| Crystal | Space group | System | Functional | Result | experiment |
|---|---|---|---|---|---|
| triclinic KAg<sub>2</sub>SbS<sub>3</sub> | P-1, No. 2 | - | r2SCAN-L | average volume per atom 25.2 A^3/atom | volume 24.70 Å³/atom (293 K, diffraction) |
| rock-salt cobalt monoxide | - | - | r²SCAN | atomization energy per atom 4.86 eV/atom | cohesive energy 911.8 kJ/mol, or 4.725 eV per atom (298 K) |
| inverse spinel magnesium indium sulfide | Imma, No. 74 | - | B3LYP | lattice constant a 7.749 angstrom; lattice parameter b 7.674 angstrom; lattice parameter c 10.848 angstrom | - |
| Th3P4-type La<sub>3</sub>Se<sub>4</sub> | - | - | vdW-DF-cx | total magnetic moment per atom 0.00 μ_B/atom | - |
| monoclinic Nb<sub>3</sub>Se<sub>5</sub>Cl<sub>7</sub> | P2<sub>1</sub>/m, No. 11 | geometry from r2SCAN plus rVV10 nonlocal correlation | G0W0@r2SCAN | calculated E<sub>g</sub>^dir 2.29 eV | band gap 1.49 eV (monoclinic, 300 K) |
| 2H-tungsten diselenide | - | - | PBE+U | average volume per atom 24.3 A^3/atom | volume 20.26 Å³/atom (diffraction) |
| orthorhombic cesium lead tribromide | - | - | revPBE+D3 | lattice constant a 8.368 angstrom; lattice parameter b 11.860 angstrom; lattice parameter c 8.218 angstrom | a = 8.244, b = 11.735, c = 8.198 Å (293 K, diffraction, on the paper's own axes) |
| tetragonal MnNi | P4/mmm, No. 123 | - | PBEsol | lattice parameter c 3.553 angstrom | a = 2.61, c = 3.49 Å (diffraction) |
| orthorhombic TiPd martensite | - | - | PET-OMat (a learned potential that was trained on PBE), at its own relaxed structure and not DFT's | average volume per atom 15.7 A^3/atom | TiPd (Pm-3m): volume 16.08 Å³/atom (diffraction) |
| rhombohedral bismuth(III) telluride | - | - | r2SCAN+D4 | maximum Gamma-point phonon wavenumber with the LO-TO correction 146 cm-1 | - |
| orthorhombic bismuth thiophosphate | Ibca, No. 73 | geometry from r2SCAN plus rVV10 nonlocal correlation | PBE0 | calculated E<sub>g</sub>^dir 2.95 eV | - |
| hexagonal cadmium sulphide | - | - | PBE0 | formation energy from the elements -0.79 eV/atom | formation enthalpy -162 kJ/mol (α (hexagonal), 298 K) |